DFT results

[PBE] Mn6IrCoN2 [Fm-3m]: volume = 10.6 Å³ per atom
[r2SCAN+D3(BJ)] SrBaTi2O6 [P4/mmm]: volume = 12.2 Å³ per atom
[CHGNet 0.3.0 (machine-learned potential)] monoclinic PtPdNi2Si4 [#6]: volume = 13.7 Å³ per atom
[PET-OMat-S (machine-learned potential)] monoclinic TaMnGe4 [#12]: volume = 15.4 Å³ per atom
[PET-OMAD-S (machine-learned potential)] cubic Cs2TaBiS6 [#225]: volume = 27.1 Å³ per atom
[LDA] hexagonal LiIO3 [#173], +2% uniaxial strain along [0001]: volume = 12.2 Å³ per atom [measured: unstrained LiIO3 (P63): volume = 13.44 Å³/atom (diffraction)]
[PBE+U] tetragonal Fe6PbO8 [#139]: volume = 15.1 Å³ per atom
[PBE] monoclinic RuCoSn2 [#4]: volume = 16.9 Å³ per atom
[PET-MAD-S 1.6 (machine-learned potential)] GaAl3B2P6 [Cm], -1.5% biaxial strain in the (100) plane: volume = 16.9 Å³ per atom
[r²SCAN] cubic Pt3Cd7 [#229]: volume = 21.3 Å³ per atom
[PET-MAD-S 1.6 (machine-learned potential)] orthorhombic C3Si5 [#38] (remark: doubtful: it relaxed to a cell whose proportions differ from the given one's by over 8%): volume = 12.5 Å³ per atom
[PBEsol] trigonal HfSi5C5Sn [#156]: volume = 12.9 Å³ per atom
[MACE-MPA-0 (machine-learned potential)] tetragonal HfNi2Si2 [#139]: volume = 13.6 Å³ per atom
[PET-OMAD-S (machine-learned potential)] tetragonal InGeSbTe4 [#119]: volume = 29.9 Å³ per atom
[Stillinger-Weber (force field)] tetragonal ordered HgS0.2Se0.8 [#119]: volume = 27.5 Å³ per atom
[PBE] RbZn4As3 [P4/mmm]: volume = 23.3 Å³ per atom [measured: volume = 22.52 Å³/atom (200 K, diffraction)]
[LAK] Sn3C5 [P-43m]: volume = 13.3 Å³ per atom
[rSCAN] monoclinic Ag2Ni3Sn2 [#12]: volume = 17.0 Å³ per atom
[PBE+D3(BJ)] trigonal Hf2TaS3Se3 [#156], -1.2% biaxial strain in the (0001) plane: volume = 21.4 Å³ per atom
[PBE] orthorhombic ordered Mg0.25Zn0.75O [#25], +0.8% uniaxial strain along [100]: volume = 12.3 Å³ per atom
[PBE+D3(BJ)] trigonal ordered WSe1.25Te0.75 [#156], -1.5% biaxial strain in the (0001) plane: volume = 20.9 Å³ per atom
[AM05] tetragonal RhCuAl4 [#97], -1% uniaxial strain along [110]: volume = 14.8 Å³ per atom
[LDA] Bi-I: volume = 33.9 Å³ per atom [measured: volume = 35.38 Å³/atom (diffraction)]
[PBE] tetragonal TaSbSe5 [#107]: volume = 47.0 Å³ per atom